DFT results

Compound	Symmetry	System	Theory	Volume per atom [Å3/atom]	experiment
WTaN2	No. 8	-0.8% (001) biaxial strain	r2SCAN meta-GGA	12.1	-
ZrOSe	No. 216	-	DFT (PBE)	18.0	-
zircon-type ZrSiO4	-	uniaxial strain ∥ [110]: -1.5%	rigid-ion Morse (force field)	10.9	unstrained ZrSiO4 (I41/amd): volume 10.91 Å³/atom (diffraction)
BiSeI	Pnma	+1.6% uniaxial strain along [010]	PBE+D3(BJ)	32.1	unstrained BiSeI (Pnma): volume 32.34 Å³/atom (293 K, diffraction)
Li8HfO6	R-3	+2% uniaxial strain along [0001]	DFT (PBE)	9.1	-
defect chalcopyrite zinc selenogallate	-	+1% (001) biaxial strain	PET-OMat-S+D3(BJ) (machine-learned potential)	24.0	-
Hg3STe2	No. 119	-	MACE-MPA-0 (machine-learned potential)	33.6	-
ReTaSe4	No. 187	at p = 1 GPa	PBE+D3(BJ)	19.9	-
ε-SnAg3	No. 59	-	CHGNet 0.3.0 (machine-learned potential)	19.5	volume 18.49 Å³/atom (diffraction)
GeSiN2O	P21	-2% uniaxial strain along [010]	DFT (PBEsol)	12.8	-
InN (indium mononitride)	-	-	PET-OMat-S (machine-learned potential)	16.1	volume 15.39 Å³/atom (diffraction)
PbGe2C	P3m1	-	rev-vdW-DF2	19.6	-